First-principles data

## LaSi2TaO8 (I-4m2)
DFT (PBE) results
energy of formation: -2.77 eV/atom

## TiTaCo8Cu2 (R3m)
vdW-DF-C09 results
net moment: 0.48 μB/atom

## ordered W0.5Mo0.5Se2 (P-6m2), +2.25% (0001) biaxial strain, out-of-plane dimension fixed
PBE+D3(BJ) results
calculated band gap: 0.74 eV
lab value: W0.5Mo0.5Se2 (monolayer, P63/mmc): optical gap 1.57 eV (monolayer, 300 K, photoluminescence)

## Sr2ZrTiO6 (P4/mbm)
DFT (PBE) results
energy relative to the I4/m order: 2.718 meV/atom

## PtNiAl2 (P2_1)
SCAN results
remark: doubtful
density of states within about 0.2 eV of the Fermi level: 0.191 states/eV per atom

## ordered Cd0.5Zn0.5S (Cm), +0.5% uniaxial strain parallel to [001]
Stillinger-Weber (force field) results
energy relative to the unstrained cell: 0.159 meV/atom
uniaxial stress, positive in tension: 0.443 GPa

## GaAlO3 (Pm-3m)
DFT (PBEsol) results
volume: 9.6 Å³/atom

## Sn2C3Si3 (P3m1)
RPBE results
volume: 16.4 Å³/atom

## Tl6TeO6 (R-3), +0.75% uniaxial strain parallel to [1-100]
DFT (PBE) results
remark: doubtful
mean electron mass: 0.47 m_e

## SrTiSn2Si2 (Amm2)
DFT (PBEsol) results
energy of formation: -0.04 eV/atom

## Sr2ScTaO6 (C2/c), (001) plane strained biaxially by +1.5%
r2SCAN+D3(BJ) results
calculated band gap: 3.93 eV

## Sr2LaIrO6 (R-3)
DFT (PBE) results
density of states within about 0.2 eV of the Fermi level: 0.371 states/eV per atom
spin polarisation near the Fermi level: -91.53 %
largest spin moment on one atom: 1.151 μB